| compound | symmetry | system | measured | method | remark | result |
|---|---|---|---|---|---|---|
| Sc3Co2Ga | P4/mmm | -3.6% uniaxial strain along [001] | - | optB86b-vdW | - | net spin moment 0.13 Bohr magnetons per atom |
| NbZr3CN3 | Pmm2 | - | - | HSE06 | - | calculated energy gap 0.00 eV |
| ScRbO2 | R-3m | - | ScRbO2 (P63/mmc): volume 14.63 Å³/atom (diffraction) | PBEsol | - | atomic volume 14.4 Å3/atom |
| ordered Hg0.75Zn0.25Te | R3m | - | - | HSE06 | - | calculated minimum direct band gap 0.286 eV |
| HfVP | P-62m | - | - | vdW-DF | - | net spin moment 0.32 Bohr magnetons per atom |
| Ti3TaC2 | R-3m | - | - | PBEsol | - | single-crystal elastic constant C33 281.4 GPa; single-crystal elastic constant C44 25.25 GPa; Poisson's ratio from the Hill-averaged bulk and shear moduli 0.360; polycrystalline longitudinal sound velocity 5.720 km/s; polycrystalline transverse sound velocity 2.671 km/s; θD from the mean sound velocity 380.3 K |
| In2AuSn2 | P3m1 | - | - | r²SCAN | - | E_form -0.05 eV per atom |
| TiCu3 | Fm-3m | - | - | r²SCAN | - | wavenumber of the lowest-lying optical phonon at the Brillouin zone centre (negative if imaginary) 156.3 cm-1 |
| La6InAgZn4 | I4/mmm | +1.2% uniaxial strain along [001] | - | PET-OMat-S (machine-learned potential) | - | atomic volume 27.7 Å3/atom |
| Ba2AlGa3O8 | P1 | - | - | PBEsol | - | direction-averaged hole mass mh (harmonic mean) 1.630 m₀; Hill-averaged shear modulus GH 33.87 GPa; VRH-averaged elastic modulus E 89.14 GPa; highest Γ-point phonon frequency of the simulation cell 840.3 cm-1; BaAl2O4–BaGa2O4 mixing energy (Ama2 endmembers as reference) 2.856 meV/atom; Poisson's ratio from the Hill-averaged bulk and shear moduli 0.316 |
| Na2Fe2OTe2 | I4/mmm | - | - | CHGNet 0.3.0 (machine-learned potential) | - | compression modulus 42 GPa |
| Sc6GaN7 | I4/mmm | - | - | N12 | - | E_form -1.48 eV per atom |
| LiNbIrTl | F-43m | - | - | BLYP | - | E_form -0.14 eV per atom |
| MgGa2Se4 | I-42m | - | MgGa2Se4 (defect chalcopyrite-like, tetragonal, I-4): band gap 2.96 eV (powder, 300 K, UV-Vis-NIR diffuse reflectance) | r2SCAN+D3(BJ) | - | calculated minimum direct band gap 1.696 eV |
| ZrSiC2 | R3m | - | - | SCAN+rVV10 | - | E_form -0.07 eV per atom |
| LiCuGa2S4 | I-4 | - | - | HSE06 | - | atomic volume 19.4 Å3/atom |
| Ru2CuPtO8 | Immm | -1.5% biaxial strain in the (100) plane, other dimensions held | - | LDA | - | density of electronic states g(E) within roughly 0.4 eV on either side of the Fermi level 0.625 states/eV per atom |
| Ba2CuZn | R3m | at 4.5 GPa | - | HSE06 | - | density of electronic states g(E) within roughly 0.2 eV on either side of the Fermi level 0.713 states/eV per atom; average Fermi velocity 3.731 10⁵ m/s |
| Ga7N3As4 | R3 | - | - | PET-OMat-S (machine-learned potential) | - | compression modulus 88 GPa |
| Ti3AuN | Pm-3m | - | - | HSE06 | doubtful: the cells may be in different spin or electronic states, so their differences needn't come from the stated change; without LO-TO splitting | maximum zone-center phonon frequency (no LO-TO splitting) 658 cm-1 |
| Hf4AuN2S | P-6m2 | - | - | PBEsol | without LO-TO splitting | maximum zone-center phonon frequency (no LO-TO splitting) 527 cm-1 |
| LiBaBi | P-6m2 | - | - | PET-MAD-S 1.6 (machine-learned potential) | - | compression modulus 24 GPa |
| MgHg2ZnS4 | P3m1 | - | - | PET-OMAD-S (machine-learned potential) | - | compression modulus 61 GPa |
| ZnAl2O4 spinel | Fd-3m | -2.25% uniaxial strain along [111], other dimensions held | - | DD-PBE0 | - | calculated minimum direct band gap 7.446 eV |
| MgGa2Se2Te2 | C2 | +2% biaxial strain in the (100) plane, other dimensions held | - | HSE06 | - | calculated minimum direct band gap 2.204 eV |
| Fe2Sb2O7 | C2/m | - | - | WC | not the ground state | calculated energy gap 0.00 eV |
| TlInSeCl6 | I-4 | -0.8% uniaxial strain along [001] | - | LDA | - | calculated minimum direct band gap 1.882 eV |
| CaLa2CSn | P4/mmm | - | - | rev-vdW-DF2 | - | density of electronic states g(E) within roughly 0.4 eV on either side of the Fermi level 0.347 states/eV per atom |
| LaTiP2 | R-3m | on the lattice of LaScP2 | - | LAK | - | density of electronic states g(E) within roughly 0.2 eV on either side of the Fermi level 0.673 states/eV per atom; average Fermi velocity 3.401 10⁵ m/s |
| τ-MnAl | P4/mmm | -1% uniaxial strain along [100] | - | r2SCAN+SOC | - | net spin moment 1.37 Bohr magnetons per atom |
| Cs2PdH6 | Fm-3m | - | - | LDA | without LO-TO splitting | maximum zone-center phonon frequency (no LO-TO splitting) 1972 cm-1 |
| Mg2ZnCdSe4 | Cm | - | - | r²SCAN | - | E_form -1.12 eV per atom |